## MgCd3Si4P8 (Cc, monoclinic)
HSEsol results
total (electronic + ionic) dielectric constant: 10.8

## MgGa(CN2)2(OH) (P1, triclinic)
r2SCANh results
total (electronic + ionic) dielectric constant: 9.7

## TiWO5 (I4)
r2SCAN+U results
total (electronic + ionic) dielectric constant: 29.5

## MgSi2B2O8 (Pnma, orthorhombic)
r2SCAN results
total (electronic + ionic) dielectric constant: 6.9

## zinc-blende Ge0.5Si0.5
HSEsol results
total (electronic + ionic) dielectric constant: 12.4

## brannerite-type zinc metavanadate
r2SCAN+U results
total (electronic + ionic) dielectric constant: 19.6
measured: static permittivity = 14.6 (polycrystal, microwave dielectric measurement)

## Rb4LiSn8TeBr3Cl16 (P1, triclinic)
HSEsol results
total (electronic + ionic) dielectric constant: 21.2

## MnTi2O5 (Cmcm, orthorhombic)
r2SCAN+U, with HSE06's ε∞ results
total (electronic + ionic) dielectric constant: 23.6

## Ba(N3)F (P63/mmc, hexagonal)
HSE06 results
total (electronic + ionic) dielectric constant: 9.3

## Be3AlAsTe3 (Pmn21)
HSEsol results
total (electronic + ionic) dielectric constant: 8.9

## MgTiWO6 (R3, rhombohedral)
r2SCAN results
total (electronic + ionic) dielectric constant: 29.6

## Fr2Mg2(SO4)3 (P213, cubic)
HSE06 results
total (electronic + ionic) dielectric constant: 6.9

## CdAlSiAs3 (Cc, monoclinic)
HSEsol results
total (electronic + ionic) dielectric constant: 11.6

## Ag3AsS4 (Pmn21)
r2SCANh results
total (electronic + ionic) dielectric constant: 9.0

## copper titanate (C2/m, monoclinic)
r2SCAN+U, with HSE06's ε∞ results
total (electronic + ionic) dielectric constant: 25.3

## K2HfO3 (Pmc21)
r2SCAN0 results
total (electronic + ionic) dielectric constant: 6.9